First-principles data

formula; space group; method; mean atomic volume [Å^3/atom]; expt.
Sr2NiZn3Ga4; P-4m2; r2SCAN; 19.6; -
Sr4Sb2S; Cmce; r2SCAN+rVV10; 36.4; -
WMo2Te4Se2; P3m1; r2SCAN+rVV10; 24.7; -
TiSnSe3; P21/m; r2SCAN+rVV10; 24.4; -
Fe2TiGa; Fm-3m; r2SCAN; 13.2; volume 12.54 Å³/atom (diffraction)
Gd(IO3)3; P2_1/c; r2SCAN; 15.3; volume 15.49 Å³/atom (diffraction)
SrLa3Y2Te6; C2/m; r2SCAN+rVV10; 32.4; -
MnNi6Sn; P-6m2; r2SCAN; 12.0; -